First-principles data

* zircon-type ytterbium vanadate: vdW-DF2 spin moment of ytterbium 0.85 μB
* orthoferrite YbFO (Pnma, no. 62): HSE06+D3 spin moment of ytterbium 0.99 μB, spin moment of iron 3.96 μB
* NaS₂Yb (R-3m, no. 166): revTPSS spin moment of ytterbium 0.65 μB
* pyrochlore ytterbium dititanate: revPBE spin moment of ytterbium 0.76 μB; vs experimental value: ordered moment 0.87 μB (for Yb, neutron powder diffraction)